1. BP [P6_3/mmc, no. 194]: r2SCAN+rVV10 density ρ 2.149 g/cc, mean nearest-neighbour distance 1.847 Å, lattice parameter a 3.199 Å, cell length c 7.284 Å, average distance from the P site to its 3 nearest neighbors 1.847 Å [experiment: BP (zincblende, F-43m): density = 2.91 g/cm³]
2. GeHfO4 [Cmmm]: DFT (PBE) average electron effective mass 0.32 m₀
3. La2FeAlO6 [Fm-3m]: LAK magnetic moment per atom 0.50 μB/atom
4. WC [P6_3mc, no. 186]: SCAN density of states within about 0.2 eV of the Fermi energy 0.224 states/eV per atom
5. Ti2PtPdSi4 [Pm, no. 6], biaxially strained by -3.6% in the (100) plane: WC volume 15.2 Å³ per atom
6. Li2ZrWO6 [R3], -4.5% biaxial strain in the (0001) plane, other dimensions held: DFT (PBE) (remark: doubtful) average electron effective mass 1.56 m₀
7. ordered HgS0.6Se0.4 [R-3m, no. 166], in the Pb5S3Se2 lattice: DFT (PBEsol) calculated E_g 0.00 eV
8. BaAuBi [P6_3/mmc, no. 194]: DFT (r2SCAN) volume 33.1 Å³ per atom [experiment: volume = 31.84 Å³/atom (diffraction)]
9. Tl3BrI2 [P4/mmm, no. 123]: PET-OMAD-S (machine-learned potential) elastic constant C44 7.06 GPa
10. MgCuP [Pnma, no. 62], biaxially strained by +2% in the (100) plane: DFT (LDA) volume 14.5 Å³ per atom
11. Mg2Sb [Fm-3m, no. 225]: revPBE+D3(BJ) volume 25.4 Å³ per atom
12. ordered ZnSe0.25S0.75 [P-43m, no. 215], P = 15 GPa: rSCAN volume 17.5 Å³ per atom
13. LaYAl2O6 [R32, no. 155], -1.5% biaxial strain parallel to (0001), zero out-of-plane strain: DFT (PBE) lowest zone-center optical phonon frequency (negative if imaginary) -94.78 cm⁻¹, average ε_∞ 4.468, mean long-wavelength refractive index 2.114, optical anisotropy Δn (n_e − n_o) -0.031
14. IrPtNi2Si4 [Pm], +1% uniaxial strain along [001], other dimensions held: DFT (r2SCAN) mean nearest-neighbour distance 2.357 Å, shortest center-to-vertex distance in the Ir coordination polyhedron 2.329 Å, longest center-to-vertex distance in the Ir coordination polyhedron 2.868 Å
15. MnS [P6_3/mmc, no. 194], P = 5 GPa: DFT (LDA) magnetic moment per atom 0.00 μB/atom
16. AuInSe2 [P3m1]: PBE+D3(BJ) density of states within about 0.2 eV of the Fermi energy 0.190 states/eV per atom